Calculated properties

With DFT (PBE), we obtain for 4H-SiC (under 3 GPa pressure) (remark: without LO-TO splitting) an ω_max(Γ) of 907 cm^-1. Measurements on SiC (3C (zinc blende), F-43m) at ambient pressure find a highest zone-centre phonon of 797.5 cm⁻¹ (292 K, FTIR reflectance). With PET-MAD-S 1.6 (machine-learned potential), we obtain for Al1 In1 Sb2 in Cm ((010) biaxial strain, ε = -0.75%) a volume of 32 Å³ per atom. Calculations on O3 Sn1 Zn1 in R3c with DFT (r2SCAN) yield an orientationally averaged effective hole mass (harmonic average) of 2.251 m0. With DFT (PBEsol), we obtain for Al1 Ga1 P2 in Pmc2_1 a conduction-band effective mass of 0.31 m0. With DFT-LDA, we obtain for cubic perovskite KMgF3 in Pm-3m a calculated E_g of 7.4 eV. Calculations on In1 N3 Sc2 in C2/m ((001) biaxial strain, ε = +2.4%) with DFT (PBEsol) (remark: doubtful: it includes the strain energy of another functional's geometry) yield a strain energy per atom of 24.64 meV per atom. With PW91, we obtain for Hg1 Se2 Zn1 in P3m1 a calculated E_g of 0.0 eV. Calculations on Hf3 O8 Ti1 in Amm2 (same cell size and shape as Hf3ZrO8) with DFT (PBEsol) (remark: doubtful) yield a conduction-band effective mass of 2.62 m0. With DFT (PBE), we obtain for cubic Cs2AgInCl6 a volume of 30 Å³ per atom. Experiment gives Cs2AgInCl6 (Fm-3m) a volume of 28.68 Å³/atom (213 K, diffraction). With DFT (r2SCAN), we obtain for Au1 Te2 Tl1 in I-4m2 ((001) biaxial strain, ε = -2.25%) a DOS within ~0.2 eV of E_F of 0.509 states/eV per atom, an average band velocity magnitude at E_F of 6.153 10⁵ m/s, a strain energy per atom of 3.266 meV per atom and an avg. in-plane stress (+ = tension) of -0.822 GPa. With SevenNet-0 (machine-learned potential), we obtain for Mg1 Pb1 in P4/mmm ((001) biaxial strain, ε = +2.4%) (remark: doubtful: it relaxed to a cell whose proportions differ from the given one's by over 8%) a volume of 27 Å³ per atom. Calculations on B1 CsBr with DFT (PBEsol) yield a mean high-frequency relative permittivity of 2.650. Measurements on CsBr (CsCl structure, Pm-3m) find an electronic permittivity of 2.78 (290 K). With rev-vdW-DF2, we obtain for Ge1 S1 Se1 Sn1 in Pm an a-axis lattice constant of 4.430 angstrom, a b of 3.934 angstrom, a cell length c of 11.07 angstrom, a volumetric mass density of 5.206 g/cc, an avg. NN distance r_NN of 2.593 angstrom and a lattice angle β of the conventional cell of 90.08 °. Calculations on Co1 Ni1 Si1 Sn1 in P4mm ((001) biaxial strain, ε = -0.5%) with DFT-LDA (remark: doubtful) yield a DOS within ~0.2 eV of E_F of 0.529 states/eV per atom. With r2SCAN+rVV10, we obtain for Ge1 Pb1 Se3 in P3m1 (+3% biaxial strain parallel to (0001), zero out-of-plane strain) (remark: doubtful: it relaxed to a cell whose proportions differ from the given one's by over 8%) a DOS within ~0.2 eV of E_F of 0.339 states/eV per atom, a strain energy per atom of 14.56 meV per atom and an avg. in-plane stress (+ = tension) of 2.857 GPa. Calculations on Al1 Mo6 Pt1 in Pm-3 with PET-OMat-S (machine-learned potential) yield a ΔE_f of -0.2 eV atom⁻¹. With PW91, we obtain for Co3 Fe3 Ni4 Pd2 in Cm a DOS within ~0.4 eV of E_F of 1.034 states/eV per atom, a degree of spin polarisation around E_F of -65.64 % and a maximum local spin moment of 2.707 μ_B. With revPBE, we obtain for Al1 Ga2 P2 Sb1 in Imm2 ((001) biaxial strain, ε = -2.25%) (remark: doubtful) an orientationally averaged effective hole mass (harmonic average) of 0.206 m0. Calculations on Al1 Ga1 N2 in R-3m with DFT (PBEsol) yield an a-axis lattice constant of 2.925 angstrom, a cell length c of 14.33 angstrom, a volumetric mass density of 5.849 g/cc, an avg. NN distance r_NN of 2.055 angstrom, a smallest first-neighbour distance of nitrogen of 2.040 angstrom and a first-shell N bond distance (max.) of 2.098 angstrom. With PBE+D3(BJ), we obtain for HfSSe in P3m1 (+1% biaxial strain in the (0001) plane) a lowest zone-center optical phonon frequency (negative if imaginary) of 108.1 cm^-1. With PET-OMAD-S (machine-learned potential), we obtain for Al2 Ga1 N6 Sc3 in Cm a ΔE_f of -1.4 eV atom⁻¹. Calculations on Hf4TiC5 in Immm with DFT-LDA yield a DOS within ~0.2 eV of E_F of 0.145 states/eV per atom. With DFT (PBE), we obtain for Co1 Ni1 Ru2 in P4/mmm (same cell size and shape as Fe2CoNi) a total magnetic moment per atom of 0.5 Bohr magnetons per atom. Calculations on Ni1 P1 S3 in C2/m with SCAN yield a total magnetic moment per atom of 0.0 Bohr magnetons per atom.